## tetragonal MnFeNi(1 0 0) slab (I4mm, #107), 3.6 Å slab
PBEsol results
net magnetic moment: 2.3 μB per atom

## Co2Cu (P-3m1)
PBE results
net magnetic moment: 1.1 μB per atom

## Mn2Al5 (P4/mbm)
LDA results
net magnetic moment: 0.6 μB per atom

## EuZn2As2 (P-3m1)
r2SCAN results
net magnetic moment: 1.4 μB per atom
experiment: saturation moment per atom = 1.4 μB (trigonal, single crystal, 2 K, VSM magnetization)

## L10 NiPt(1 1 0) slab, 11.5 Å slab
LDA results
net magnetic moment: 0.5 μB per atom

## BaNbMnAs2 (I-4m2), (100) surface, 8.0 Å film
PBEsol results
remark: doubtful
net magnetic moment: 0.3 μB per atom

## YCu, (110) film, about 7 Å thick, with Zr for the outermost Y
PBEsol results
net magnetic moment: 0.0 μB per atom

## M′-type NdTaO4
r²SCANh results
net magnetic moment: 0.5 μB per atom

## fcc Ni
r2SCAN results
net magnetic moment: 0.7 μB per atom
experiment: saturation moment per atom = 0.606 μB (fcc, 0 K)

## orthorhombic Fe2CoNi (Cmcm, #63)
PBEsol results
net magnetic moment: 2.0 μB per atom

## FeSi-type MnSi
PBEsol results
net magnetic moment: 0.5 μB per atom
experiment: saturation moment per atom = 0.2 μB (below Curie temperature)

## monoclinic Ni5Ag2(1 0 0) slab (C2/m, #12), 5.1 Å slab
PBE results
net magnetic moment: 0.4 μB per atom

## MoSn2S6 (C2/m)
r²SCAN+rVV10 results
net magnetic moment: 0.2 μB per atom

## CsMnP (P4/nmm), (100) surface, 9.5 Å film
PBEsol results
net magnetic moment: 0.7 μB per atom

## Fe, (001) film, about 14 Å thick
PBE results
remark: doubtful
net magnetic moment: 1.2 μB per atom

## orthorhombic Co4Pt3Cu5 (Pmm2, #25)
r2SCAN results
net magnetic moment: 0.7 μB per atom

## TiRuO4, (010)-oriented film, ~13 Å slab cut parallel to the {110} planes of the tetragonal parent structure
r2SCAN results
net magnetic moment: 0.3 μB per atom

## cubic YCu2Er (Fm-3m, #225)
PBEsol+U results
net magnetic moment: 0.8 μB per atom

## CdI2-type FeBr2, two-dimensional crystal, 4-layer slab
rVV10 results
net magnetic moment: 1.3 μB per atom

## orthorhombic Co3Cu2 (Immm, #71)
vdW-DF-cx results
net magnetic moment: 1.0 μB per atom

## monoclinic CoCrSi2 (P2_1, #4)
r2SCAN results
net magnetic moment: 0.2 μB per atom

## tetragonal CoCu2(0 0 1) slab (I4/mmm, #139), 22.0 Å slab
PBEsol results
net magnetic moment: 0.6 μB per atom

## orthorhombic FeBiI (Pmn2_1, #31)
PBEsol results
net magnetic moment: 0.5 μB per atom

## cubic MnZn(1 1 0) slab (Pm-3m, #221), 4.2 Å slab
LDA results
net magnetic moment: 1.5 μB per atom